Within HSE, scandium tantalate (ScTaO<sub>4</sub>) (P-4m2) (same cell size and shape as YTaO<sub>4</sub>) is found to have a calculated bandgap of 4.1 eV.
Within r²SCAN, ScInAl<sub>2</sub>O<sub>6</sub> (P-3m1) is found to have an enthalpy of formation of -3.1 eV per atom.
Within GGA-PBE, Sr2TiNbO6 (P4/mmm) (-1.6% uniaxial strain along [100]) is found to have a calculated bandgap of 0.0 eV.
WMoS2Te2 (P3m1) (+4.5% biaxial strain in the (0001) plane) was studied in PBE+D3(BJ), where its strain perpendicular to the (0001) plane equals -1.641 %.
Within GGA-PBE, TmNiSi (P213) is found to have an a of 5.969 angstrom.
Within DFT-LDA, Na<sub>5</sub>NiSN<sub>2</sub> (P4/mmm) is found to have an average DOS within approximately ±0.2 eV of the Fermi level of 0.527 states/eV per atom, a near-E<sub>F</sub> spin polarization of 98.25 % and a maximum spin magnetic moment on a single atom of 0.418 μ_B.
Within r2SCAN+rVV10, RuNi<sub>3</sub>Ge<sub>3</sub>Si (Pm) (remark: doubtful: it includes the strain energy of another functional's geometry) is found to have an enthalpy of formation of -0.3 eV per atom.
YNaOS (P3m1) (same cell size and shape as YAgOS) was studied in GGA-PBEsol, where its ⟨d<sub>NN</sub>⟩ (Na site, 2-fold coordination) equals 2.266 angstrom.
HfAsI (P3m1) (-1% biaxial strain in the (0001) plane) was studied in GW (G₀W₀@PBE), where its calculated bandgap equals 1.6 eV.
Measurements on unstrained FeCo (alloy, Im-3m) find a bulk modulus of 188 GPa (300 K, from dynamic elastic moduli). Within MACE-MPA-0 (machine-learned potential), FeCo (Pm-3m) (same cell size and shape as BeCo) is found to have a compression modulus of 400 GPa.
TaMoC<sub>2</sub> (P4/mmm) was studied in r²SCAN, where its enthalpy of formation equals -0.3 eV per atom.
Within PBE+D3(BJ), ScSe2Te2V (P-6m2, #187) (-1% equibiaxial strain in (0001)) is found to have an a of 3.391 angstrom, a c-axis length of 13.67 angstrom, a ρ<sub>calc</sub> of 6.211 g/cm³, an average nearest-neighbor distance of 2.703 angstrom, a shortest bond length from Sc to its first coordination sphere of 2.901 angstrom and a maximum first-shell bond length around scandium of 2.901 angstrom.
Ga<sub>4</sub>C (P-43m) (at 4 gigapascals) was studied in SCAN, where its average DOS within approximately ±0.2 eV of the Fermi level equals 0.296 states/eV per atom.
CdZnSnO<sub>4</sub> (Imma) (-3% uniaxial strain parallel to [100]) was studied in HSE06@PBE, where its calculated lowest direct band-gap energy E<sub>dir</sub> equals 2.080 eV.
Within GGA-PBEsol, CuAu-type In<sub>0.5</sub>Ga<sub>0.5</sub>P is found to have a compression modulus of 75 GPa.
Within r²SCAN, YScInN<sub>3</sub> (P3m1) (ε<sub>biax</sub> = +3% in the (0001) plane) is found to have an average high-frequency dielectric constant of 8.532.
Sr2CdWO6 (Imm2) was studied in DFT-LDA (remark: doubtful), where its effective mass of electrons equals 1.93 m₀.
Within GGA-PBE, W3MoO12 (P4) is found to have an a of 5.309 angstrom, a c-axis length of 8.050 angstrom, a ρ<sub>calc</sub> of 6.145 g/cm³, an average nearest-neighbor distance of 1.831 angstrom, a shortest bond length from Mo to its first coordination sphere of 1.730 angstrom and a maximum first-shell bond length around molybdenum of 1.907 angstrom.
Experiment gives Ni3Fe (Pm-3m) a volume of 11.14 Å³/atom (diffraction). Within GGA-PBE, awaruite (Ni<sub>3</sub>Fe) is found to have a cell volume per atom of 11 A^3/atom.
ordered Sn<sub>0.5</sub>Ge<sub>0.5</sub>Se (P4/nmm) was studied in rev-vdW-DF2, where its enthalpy of formation equals -0.2 eV per atom.
Within PET-OMat-S (machine-learned potential), Cd2PbGeO6 (R3) is found to have a polycrystalline shear modulus in the Voigt-Reuss-Hill approximation of 60.26 GPa, a Young's modulus E in the Hill approximation of 156.0 GPa, an elastic constant C<sub>11</sub> of 245.9 GPa, an elastic constant C<sub>12</sub> of 115.2 GPa, an elastic constant C<sub>13</sub> of 71.31 GPa and an elastic constant C<sub>33</sub> of 168.3 GPa.
Al2PSb (R3m) (+2.4% shear strain between [1-100] and [11-20]) was studied in SevenNet-l3i5+D3(BJ) (machine-learned potential), where its strain energy per atom equals 1.294 meV per atom and its τ<sub>shear</sub> equals 0.710 GPa.
A 2D form of germanium diselenide (GeSe<sub>2</sub>) (biaxially strained in plane by +1.6%) was studied in r²SCAN, where its strain energy per atom equals 5.913 meV per atom and its average in-plane stress (tensile positive) equals 1.583 N/m.
Within GGA-PBE, Cu2ScAlO4 (P-3m1) is found to have a lowest optical-branch frequency at the BZ center (negative for an imaginary mode) of 56.80 cm⁻¹, an average high-frequency dielectric constant of 5.714, a polarization-averaged long-wavelength refractive index of 2.390 and a Δn (n<sub>e</sub> − n<sub>o</sub>) of -0.221.
Experiment gives SiO2 (P41212) a formation enthalpy of -906.9 kJ/mol (α-cristobalite, 298 K). Within PBE+D3(BJ), cristobalite silicon dioxide (P4<sub>1</sub>2<sub>1</sub>2) is found to have an enthalpy of formation of -2.8 eV per atom.
Within HSE, a 2D form of ordered Sn<sub>0.5</sub>Ge<sub>0.5</sub>Bi<sub>2</sub>Te<sub>4</sub> is found to have a calculated lowest direct band-gap energy E<sub>dir</sub> of 1.308 eV.
Within PET-OMAD-S (machine-learned potential), Y<sub>3</sub>TlZnP<sub>4</sub> (P-43m) (at 3 gigapascals) is found to have a cell volume per atom of 27 A^3/atom.
When Ga0.75Al0.25N (alloy, P63mc) is measured, the band gap is 3.95 eV (film, 106 nm, 300 K, spectroscopic ellipsometry). Within HSE06@PBE, ordered Ga<sub>0.75</sub>Al<sub>0.25</sub>N (Pm) (-3% biaxial strain in (001), no Poisson relaxation) is found to have a calculated lowest direct band-gap energy E<sub>dir</sub> of 4.201 eV.
Within DFT-LDA, hexagonal boron nitride (-3% uniaxial strain parallel to [11-20]) is found to have an effective mass of electrons of 0.51 m₀.
Within GGA-PBE, HfWO<sub>2</sub> (P-6) is found to have a ρ<sub>calc</sub> of 13.60 g/cm³, an average nearest-neighbor distance of 2.134 angstrom, an a of 4.935 angstrom, a c-axis length of 6.847 angstrom and a mean first-shell distance at the Hf site of 2.157 angstrom.
MnFePtNi (Cmmm) was studied in GGA-PBEsol, where its enthalpy of formation equals 0.0 eV per atom.
Within GGA-PBEsol, La<sub>2</sub>ScYO<sub>6</sub> (P4/mmm) is found to have a cell volume per atom of 14 A^3/atom.